Simulation summary

alpha-cobalt metavanadate (C2/m); r2SCAN+U; net magnetic moment: 0.00 μB per atom [lab value: saturation moment per atom = 0.5 μB (powder, in a saturating field, 2 K, SQUID-VSM)]
(010)-oriented Pt$_2$GeP$_2$S surface (Pca2$_1$); r²SCAN; surface energy: 1.11 J/m²
Cd$_2$Sc (P6$_2$22); r²SCAN; density: 6.79 g/cm³; energy above competing phases: 136 meV/atom; cohesive energy: 2.20 eV/atom; states at Fermi level: 0.75 per eV per atom
Ti3Se4 (P63/m), (21-31) surface; GGA-PBEsol; surface energy: 0.82 J/m²
CoVScB$_6$ (Pmma); r²SCAN; net magnetic moment: 0.00 μB per atom
AlHgMgAgO$_4$ (P2/m); r2SCAN+rVV10; formation energy: -1.98 eV per atom
MgGeTeO6 (P42nm), temperature: 300, grain: 20; Boltzmann equation in r2SCAN; mean lattice thermal conductivity at 300 K by the Boltzmann equation in r2SCAN: 23.53 W/(m K); lattice thermal conductivity in its worst direction at 300 K by the Boltzmann equation in r2SCAN: 22.21 W/(m K); ratio of the best direction's lattice thermal conductivity to the worst's at 300 K by the Boltzmann equation in r2SCAN: 1.18; mean width of the phonons, as a share of their frequency, at 300 K by the Boltzmann equation in r2SCAN: 0.81 %; share of the lattice thermal conductivity that is tunnelling between modes at 300 K by the Boltzmann equation in r2SCAN: 1.52 %; mean lattice thermal conductivity in r2SCAN at 300 K in grains of 20 nm: 6.4 W/(m K)
HfTi5GaSbH2 (P4/mmm); r²SCAN; net magnetic moment: 0.00 μB per atom
V4CrC4 (I4/m), (130) surface; r²SCAN; work function: 4.20 eV
Ti4Be2C5 (P-3m1), (01-14) surface; r²SCAN; work function: 4.50 eV
AlRu$_4$Fe$_4$Si$_7$ (P$\bar{4}$3m); r²SCAN; density: 7.72 g/cm³; energy above competing phases: 72 meV/atom; cohesive energy: 5.44 eV/atom; states at Fermi level: 0.14 per eV per atom
Bi3PdGe2Sb3O18 (P312); HSE; calculated band gap: 2.49 eV